Q: What does PBEsol give for CaFe2S4 in I41/amd (at 9 GPa)?
A: The total magnetic moment per atom is 0.00 μ_B/atom.

Q: What does RPBE give for NiFeO2 in C2/m, monoclinic (+0.5% uniaxial strain along [010])?
A: The highest spin moment of any atom is 3.455 μ_B, the strain energy per atom is 0.185 meV per atom and the σ_uniaxial (tensile > 0) is 0.439 GPa.

Task: estimate the PBE result for niobia in P2/m, monoclinic (-1% uniaxial strain along [010]).
Answer: calculated band gap 1.68 eV
Experimentally, unstrained Nb2O5 (monoclinic, P2/m) has a band gap of 3.1 eV (powder, diffuse reflectance spectroscopy).

Task: estimate the r2SCAN result for In2GaAlS6 in P-6m2 (at 2 GPa).
Answer: calculated direct gap Eg,dir 0.910 eV

Task: estimate the rSCAN result for AgCo in P3m1, trigonal (no spin) (remark: doubtful: it includes the strain energy of another functional's geometry).
Answer: energy difference ΔE relative to the calculation started from ferromagnetic (FM) order 613.8 meV per Co atom

Q: What does LDA give for ZrSnS4 in P2/m (at 0.5 GPa)?
A: The lowest optical-branch frequency at the BZ center (negative for an imaginary mode) is 45.15 1/cm.

Task: estimate the PBE result for ZnPb2S3 in I4/mmm, tetragonal.
Answer: calculated direct gap Eg,dir 1.024 eV

Task: estimate the HSE06@PBE result for β-silicon nitride in P63/m, hexagonal (started as P63/m).
Answer: calculated direct gap Eg,dir 5.993 eV
When Si3N4 (γ, spinel, Fd-3m) is measured, the band gap is 5.05 eV (direct).